Computed values

Q: What does DFT (r2SCAN) give for a sheet of W2S2SeTe?
A: The calculated band gap is 1.54 eV.

Q: What does GAM give for AlGa₂B₂P₅ (space group No. 160) (R3m ordering, 36% unlike pairs) (remark: doubtful: it includes the strain energy of another functional's geometry)?
A: The formation energy is 0.02 eV/atom.

Q: What does SOGGA give for LaMg₂Lu (space group No. 225)?
A: The density of states within about 0.2 eV of the Fermi level is 1.022 states/eV per atom and the mean Fermi velocity is 3.236 10⁵ m/s.

Q: What does DFT-PBEsol give for Li3TaO4 (space group Pmn21) (at 5 GPa)?
A: The volume is 10.0 Å³/atom.
When Li3TaO4 (C2/c) at ambient pressure is measured, the volume is 9.43 Å³/atom (293 K, diffraction).

Task: estimate the DFT (r2SCAN) result for GaCoSrO₆ (space group No. 149) (constrained to the SrIrGaO₆ lattice).
Answer: net magnetic moment 0.44 μB/atom

Q: What does PET-OMat-S (machine-learned potential) give for IrFe₇ (space group No. 123)?
A: The elastic constant C44 is 105.2 GPa, the Poisson's ratio (Hill average) is 0.258, the longitudinal speed of sound in a polycrystal is 5.106 km/s, the transverse speed of sound in a polycrystal is 2.916 km/s and the elastic Debye temperature is 419.6 K.

Task: estimate the SevenNet-l3i5 (machine-learned potential) result for PbZnO₃ (space group No. 155).
Answer: formation energy -1.03 eV/atom

Q: What does PET-OMat-S (machine-learned potential) give for Nb6MnAl (space group Pm-3)?
A: The shear modulus (Hill average) is 67.70 GPa, the Young's modulus (Hill average) is 180.0 GPa, the elastic constant C11 is 331.9 GPa, the elastic constant C12 is 97.82 GPa, the elastic constant C44 is 46.13 GPa and the Poisson's ratio (Hill average) is 0.329.